First-principles data

[r2SCAN] In2AgS3Br (space group Imm2, #44): computed band gap = 1.49 eV
[r²SCAN+rVV10] Y2PtSe2 (space group R-3m): computed band gap = 0.45 eV
[r²SCAN+rVV10] Cs2Mg4In2P3 (space group I4/mmm): least plasma energy over polarisations = 0.31 eV, share of sunlight that a flat surface absorbs = 52 %, plasmonic quality −ε1/ε2 at 633 nm = 0.00, reflectance at 633 nm = 51 %
[r2SCAN] Ag3K3N2 (space group R-3m, #166): net moment = 0.00 μB per atom
[r2SCAN] spinel Ga2CdO4 (space group Fd-3m, #227): mean electron mass = 0.24 electron masses
[r2SCAN] Sn3Pt4Sb2Se3 (space group R3, #146): net moment = 0.00 μB per atom
[r2SCAN] AuPtTh (space group Cmcm, #63): net moment = 0.00 μB per atom
[r2SCAN] Au2SrO2 (space group I4_1/amd, #141): density = 9.73 g/cm³, energy above competing phases = 158 meV/atom, cohesive energy = 4.10 eV/atom
[r2SCAN] antiperovskite InLa3C: energy of formation = -0.44 eV per atom
[r²SCAN+rVV10] VCa2N3 (space group Cmc2_1, #36): density = 3.70 g/cm³, energy above competing phases = 112 meV/atom, cohesive energy = 5.31 eV/atom
[r²SCAN with independent particles and HSE06's gap, at 589 nm] ZnMg3O4 (space group I4/mmm, #139), gap: HSE06, wavelength: 589, thickness: 500: refractive index at 589 nm, if that lies below the direct gap = 1.81, birefringence at 589 nm, if that lies below the direct gap = 0.015
[the Bethe-Salpeter equation (on r²SCAN's bands)] švenekite (CaH4As2O8): total oscillator strength of the first bright exciton = 0.25 per nm³, height of the lowest singlet exciton above the lowest triplet = 381.5 meV, best-polarised oscillator strength of the first bright exciton = 0.7 per nm³, binding energy of the lowest singlet exciton by the Bethe-Salpeter equation = 1.313 eV, height of the first bright exciton above the lowest singlet = 127 meV, separation of the lowest singlet from the first that isn't dark = 0.000 meV
[time-dependent LDA] CrBr2 (space group P4_2/mnm, #136): main peak of electron energy loss by TDDFT = 19.7 eV
[r²SCAN+rVV10] Pb2SnCl6 (space group Pnma): density = 5.33 g/cm³, energy above competing phases = 4 meV/atom, cohesive energy = 3.33 eV/atom
[r²SCAN+rVV10] Mg2CuIBr4 (space group P2_1/m, #11): holes' distance to the next band at their edge = 0.71 eV, electrons' least distance to the next band, among the states near their edge = 0.80 eV, holes' least distance to the next band, among the states near their edge = 0.58 eV, hole mass in the lightest direction within the layers = 0.37 mₑ, ratio of the heaviest to the lightest hole mass within the layers = 135.4
[r2SCAN] BiSnNi2Th2 (space group P-4m2, #115): volume = 24.0 Å³ per atom
[PBEsol, harmonic] AuSc2Si2 (space group I4/mmm, #139), element: Au: lowest optical phonon at Γ (negative if imaginary) by PBEsol = 92 cm⁻¹, highest phonon at Γ without the LO shift by PBEsol = 383 cm⁻¹, lowest phonon among the waves that double the cell (negative if imaginary) by PBEsol = 38 cm⁻¹, most imaginary phonon (negative, or 0 if there is none) by PBEsol = 0 cm⁻¹, top of the phonon spectrum by PBEsol = 411 cm⁻¹, mean phonon frequency by PBEsol = 190 cm⁻¹
[r2SCAN] Ru2VGa (space group Fm-3m): spin polarisation of the current, negative for the minority spin = 0.0 %, lowest plasma frequency of any direction = 2.13 eV, highest plasma frequency of any direction = 2.13 eV, resistivity times mean free path = 46.0 10⁻¹⁶ Ω m², resistivity times mean free path, along the best axis = 46.0 10⁻¹⁶ Ω m², resistivity times mean free path, along the worst axis = 46.0 10⁻¹⁶ Ω m²
[r2SCAN] BaHfB2O6 (space group R-3, #148): highest vibration at Γ, without the longitudinal shift = 1264 cm⁻¹, strongest Raman line between 700 and 1400 cm⁻¹ = 1264 cm⁻¹, scattering efficiency of the strongest Raman line between 700 and 1400 cm⁻¹ = 37.0 10⁻⁹ per cm and steradian, scattering efficiency of all the Raman lines between 700 and 1400 cm⁻¹, longitudinal ones aside = 38.6 10⁻⁹ per cm and steradian, share of the strongest Raman line between 700 and 1400 cm⁻¹ in the spectrum's area = 22 %
[r²SCAN+rVV10] Bi4Pd2Cs (space group P4/mmm, #123): energy of formation = -0.23 eV per atom
[r²SCAN+rVV10] BNH2 (space group R3m, #160): energy of formation = -0.66 eV per atom
[r²SCAN+rVV10] PtBa (space group P6_3/mmc, #194): volume = 29.9 Å³ per atom [experimental value: volume 30.01 Å³/atom (293 K, diffraction)]
[r²SCAN+U] NiCaF6 (space group R-3, #148): energy of formation = -2.59 eV per atom
[r2SCAN] SrBaNH (space group R3m, #160): volume = 21.8 Å³ per atom